At the DFT-r2SCAN level, monoclinic Hf<sub>3</sub>CN<sub>2</sub> in C2/m shows a unit-cell edge length a of 10.69 angstrom, a cell length b of 3.223 angstrom, a c of 9.086 angstrom, a density ρ of 13.49 g/cm³ and a nearest-neighbor distance averaged over all atoms of 2.265 angstrom.
At the DFT (LDA) level, orthorhombic RhNi<sub>2</sub>Cu in Cmmm shows a volume per atom of 11.2 Å³ per atom.
At the PBE0 level, monoclinic ordered Al<sub>0.5</sub>Sc<sub>0.25</sub>In<sub>0.25</sub>N in P2/m shows a computed lowest direct bandgap of 3.891 eV.
According to rigid-ion Morse (force field), rhombohedral scandium oxide in R-3c has a volume per atom of 11.7 Å³ per atom. Experimentally, Sc2O3 (Ia-3) has a volume of 11.80 Å³/atom (diffraction).
According to rigid-ion Morse (force field), orthorhombic ordered Ge<sub>0.25</sub>Si<sub>0.75</sub>O<sub>2</sub> in Immm (+2.25% equibiaxial strain in (001)) has a volume per atom of 8.9 Å³ per atom.
At the DFT-PBEsol level, orthorhombic ordered CaZr<sub>0.5</sub>Ti<sub>0.5</sub>O<sub>3</sub> in Pmm2 shows a volume per atom of 13.1 Å³ per atom.
According to DFT-PBE, cubic Sc<sub>3</sub>Ni<sub>20</sub>B<sub>6</sub> in Fm-3m has an E<sub>form</sub> of -0.44 eV/atom.
At the PET-OMAD-S (machine-learned potential) level, trigonal CdHgZnTe<sub>3</sub> in P3m1 shows an E<sub>form</sub> of -0.29 eV/atom.
According to rSCAN, Cd2HgCl6 in Immm has a computed lowest direct bandgap of 2.309 eV.
According to DFT (LDA), As2O2BrI in P4mm (remark: doubtful: the gap is so narrow that the bands may be inverted) has a direction-averaged hole mass m<sub>h</sub> (harmonic mean) of 0.438 m₀.
According to SevenNet-l3i5+D3(BJ) (machine-learned potential), wurtzite zinc oxide in P6<sub>3</sub>mc (-1.6% equibiaxial strain in (0001)) has an elastic strain energy of 4.028 meV/atom and an average in-plane stress (tensile positive) of -3.354 GPa.
At the DFT-PBEsol level, rhombohedral ordered Sc<sub>0.4</sub>In<sub>0.4</sub>Al<sub>0.2</sub>N in R3m (+1.2% equibiaxial strain in (0001)) shows a unit-cell edge length a of 3.199 angstrom, a c of 38.44 angstrom, a density ρ of 6.091 g/cm³, a nearest-neighbor distance averaged over all atoms of 2.226 angstrom, a shortest In nearest-neighbour distance of 2.293 angstrom and a longest center-to-vertex distance in the In coordination polyhedron of 2.334 angstrom.
At the WC level, tetragonal ordered Ta<sub>0.5</sub>Nb<sub>0.5</sub>N in P4/mmm shows a ⟨v<sub>F</sub>⟩ of 8.703 10⁵ m/s.
At the DFT-PBEsol level, orthorhombic SnHg<sub>2</sub>Zn<sub>2</sub>S<sub>5</sub> in Imm2 shows a m<sub>e</sub>* of 0.35 m₀.
At the DFT-PBE level, hexagonal Li<sub>2</sub>MnV<sub>3</sub>O<sub>8</sub> in P6<sub>3</sub>mc (shear strain of +3% between the [1-100] and [0001] directions) (remark: doubtful: the gap is so narrow that the bands may be crossed or inverted) shows a computed energy gap of 0.11 eV.
According to DFT-PBEsol, rhombohedral Li<sub>2</sub>HfMoO<sub>6</sub> in R3 has an E<sub>form</sub> of -2.52 eV/atom.